DFT results

MACE-MPA-0 (machine-learned potential) run on Co₄Rh₅Zn [P4/mmm] finished: lowest zone-center optical phonon frequency (negative if imaginary) = 57.92 cm^-1
PBEsol run on FePtNi14 [Amm2] (remark: without LO-TO splitting) finished: highest phonon wavenumber at q = 0 (without LO–TO splitting) = 316 cm^-1
PBEsol run on Mn₇InN₂ [P4/mmm] (remark: doubtful) finished: D(E) averaged from about 0.2 eV below to about 0.2 eV above E_F = 0.921 states/eV per atom, spin polarisation of the electronic states near the Fermi level = -33.20 %, highest spin magnetic moment among all atomic sites = 2.330 μB
r²SCAN run on Cu4ZrS4 [I-42m] finished: strong-absorption onset (α = 10 μm⁻¹) = 2.426 eV, power reflection coefficient at 589 nm = 32.22 %, refractive index n (λ = 589 nm) = 3.623, extinction coefficient κ (λ = 589 nm) = 0.103, refractive index n (λ = 193 nm) = 2.537, extinction coefficient κ (λ = 193 nm) = 1.321
PBEsol run on Fe₃PtNi₂ [Cmmm], [001], [100] shear strain component = +2.4% finished: magnetization M = 1.6 μB per atom
SCAN run on InAlPAs [P3m1] finished: V/N = 24 Å³/atom
r²SCAN run on CaIn2Te4 [I422], -4.5% biaxial strain in the (001) plane, other dimensions held (remark: doubtful) finished: electron effective mass = 0.26 m₀
MACE-MPA-0 (machine-learned potential) run on MnIrCoGe [F-43m] finished: bulk modulus K = 221 GPa
TASK run on Mg4ZnHgAs4 [P3m1], -4.5% uniaxial strain along [0001], other dimensions held finished: median photon energy of the optical transitions = 4.685 eV
PBEsol run on LaIrGa5 [P4/mmm] finished: ΔE_f = -0.6 eV/atom
r²SCAN run on Al₆NPAs₄ [Pm] finished: ΔE_f = -0.7 eV/atom
r²SCAN run on Fe2Co [I4/mmm] finished: ΔE_f = -0.2 eV/atom
r²SCAN run on Co₆AlGaSi₄ [P6/mmm] (remark: doubtful) finished: magnetization M = 0.2 μB per atom
r²SCAN+D3(BJ) run on carbon dioxide [Pbcn], -1.5% (100) biaxial strain finished: V/N = 14 Å³/atom [lab value: unstrained CO2 (Pa-3): volume = 14.82 Å³/atom (150 K, diffraction)]
HSE06 run on Rb₂K₂AgAuP₂ [Pm], -1.5% (010) biaxial strain finished: lattice constant a = 6.261 Å, b-axis lattice constant = 12.58 Å, lattice parameter c = 6.264 Å, D_calc = 4.302 g/cm³, mean nearest-neighbour distance = 2.889 Å, shortest Ag–neighbor distance in the first coordination shell = 2.438 Å
PBEsol run on MoNiCuAl [P4mm], +2% (100) biaxial strain finished: V/N = 13 Å³/atom
r²SCAN run on IrCoAl₂ [P4/mmm], +2% (001) biaxial strain finished: V/N = 13 Å³/atom
r²SCAN run on NbV₂Si [Ama2], +1% (100) biaxial strain finished: lattice constant a = 4.842 Å, b-axis lattice constant = 6.876 Å, lattice parameter c = 6.863 Å, D_calc = 6.479 g/cm³, mean nearest-neighbour distance = 2.467 Å, shortest V–neighbor distance in the first coordination shell = 2.381 Å
r²SCAN run on LaPtAuIn2 [P4/nmm] (remark: doubtful: it includes the strain energy of another functional's geometry) finished: ΔE_f = -0.8 eV/atom
PET-MAD-S 1.6 (machine-learned potential) run on BaVAsO6 [P312] finished: lowest zone-center optical phonon frequency (negative if imaginary) = 48.55 cm^-1
RPA@PBEsol run on LiCrSe₂ [R-3m] (remark: doubtful: it includes the strain energy of another functional's geometry) finished: ΔE_f = -1.0 eV/atom
r²SCAN run on Zr₂RhCo [R-3m] finished: V/N = 17 Å³/atom
MACE-MPA-0+D3(BJ) (machine-learned potential) run on naphthalene (C₁₀H₈), at 1.5 GPa (remark: doubtful: it relaxed to a cell whose proportions differ from the given one's by over 8%) finished: lowest zone-center optical phonon frequency (negative if imaginary) = 57.15 cm^-1
PBEsol run on Sr₃CoZnO₆ [R-3c], alternating spin-up and spin-down (0001) planes finished: magnetization M = 0.0 μB per atom
PBEsol run on Cs₂Rb₂HgSb₂ [R-3m], -1% (0001) biaxial strain finished: V/N = 50 Å³/atom
PBEsol run on SmPd₃B [Pm-3m] finished: V/N = 16 Å³/atom [lab value: volume = 14.36 Å³/atom (diffraction)]
LDA run on InAl3BAs5 [R3m] finished: ΔE_f = -0.2 eV/atom
PBEsol run on K₂TiBr₄I₂ [C2/m], at 3 GPa (remark: doubtful) finished: electron effective mass = 1.11 m₀
PBEsol run on Cu₃AgGa₅ [I-4m2] finished: ΔE_f = 0.0 eV/atom
r²SCAN run on InGeTe₂ [R-3m] finished: D(E) averaged from about 0.4 eV below to about 0.4 eV above E_F = 0.369 states/eV per atom
WC run on SnSi₂ [P6₄22] (remark: doubtful) finished: D(E) averaged from about 0.2 eV below to about 0.2 eV above E_F = 0.533 states/eV per atom
HSE06+D3 run on YLuCl₂Br₄ [C2] finished: V/N = 35 Å³/atom